DFT results

rocksalt calcium monotelluride, -1% (001) biaxial strain by GW (G0W0@PBE) -> calculated smallest direct gap 3.896 eV
K2PdBr4 [P4/mmm] by r²SCAN -> calculated smallest direct gap 1.495 eV; vs expt.: optical gap 1.82 eV (single crystal, 8 K, optical absorption)
Cd2HgS3 [Imm2] by DFT-LDA -> calculated smallest direct gap 0.323 eV
HfSiC2 [P3m1], constrained to the TiSiC2 lattice by GGA-PBE -> calculated smallest direct gap 1.114 eV
cubic aluminium antimonide by GW (G0W0@PBE) -> calculated smallest direct gap 2.295 eV; vs expt.: smallest direct gap 2.22 eV (single crystal, 300 K, p-type, electroreflectance)
GaAlN2 [P3m1], +2% (0001) biaxial strain by GW (G0W0@PBE) -> calculated smallest direct gap 4.022 eV
zincblende indium monophosphide, -1.5% (001) biaxial strain by GW (G0W0@LDA) -> calculated smallest direct gap 1.261 eV; vs expt.: unstrained InP (F-43m): band gap 1.35 eV (300 K)
lithium metatantalate [P6322] by PBE0@PBE -> calculated smallest direct gap 5.945 eV; vs expt.: LiTaO3 (R3c): smallest direct gap 4.9 eV (298 K)
half-Heusler TiCoSb [F-43m] by DFT-LDA -> calculated smallest direct gap 1.845 eV
rocksalt strontium monoselenide, (001)-plane biaxial strain: +3%, cell clamped out of plane by WC -> calculated smallest direct gap 2.606 eV; vs expt.: unstrained SrSe (Fm-3m): smallest direct gap 4.47 eV (single crystal, optical spectra)
MgAgAs-type hafnium nickel stannide, at a pressure of 12 GPa by GW (G0W0@PBE) -> calculated smallest direct gap 1.821 eV
thallium bismuth disulfide [R-3m] by r²SCAN -> calculated smallest direct gap 0.724 eV; vs expt.: band gap 0.4 eV
wurtzite BP [P63mc] by GW (G0W0@LDA) -> calculated smallest direct gap 3.622 eV; vs expt.: BP (F-43m): smallest direct gap 4.25 eV (film, photo- and electroreflectance)
w-BN [P63mc] by HSE06@PBE -> calculated smallest direct gap 9.989 eV; vs expt.: BN (hexagonal (layered), P63/mmc): smallest direct gap 6.42 eV (film, 300 K, photocurrent excitation spectroscopy)
rock-salt BaS [Fm-3m], at 3 GPa by PBEsol+D3(BJ) -> calculated smallest direct gap 1.846 eV; vs expt.: BaS (NaCl type, Fm-3m) at ambient pressure: smallest direct gap 3.94 eV (single crystal, 2 K, direct gap at X point)
GaBAs2 [P-4m2] by WC -> calculated smallest direct gap 0.598 eV
rock-salt CaS [Fm-3m], at 4 GPa by HSE -> calculated smallest direct gap 4.367 eV; vs expt.: CaS (Fm-3m) at ambient pressure: smallest direct gap 5.3 eV
elpasolite cesium sodium yttrium fluoride [Fm-3m] by r²SCAN -> calculated smallest direct gap 8.102 eV
SnOS [P213] by HSE -> calculated smallest direct gap 1.157 eV
zincblende gallium monoarsenide [F-43m], +1.2% (001) biaxial strain by GGA-PBEsol -> calculated smallest direct gap 0.232 eV; vs expt.: unstrained GaAs (F-43m): band gap 1.4 eV (300 K)
calcium monoselenide [Fm-3m], constrained to the CaS lattice by GGA-PBEsol -> calculated smallest direct gap 2.581 eV; vs expt.: unstrained CaSe (NaCl type, Fm-3m): smallest direct gap 4.9 eV (single crystal, 2 K, direct gap at X point)
CaMg2Bi2 [P-3m1] by GW (G0W0@PBE) -> calculated smallest direct gap 1.112 eV
GaAl2P2As [I-4m2] by HSE -> calculated smallest direct gap 2.518 eV
MgCd2Se3 [P3m1] by DFT-LDA -> calculated smallest direct gap 0.902 eV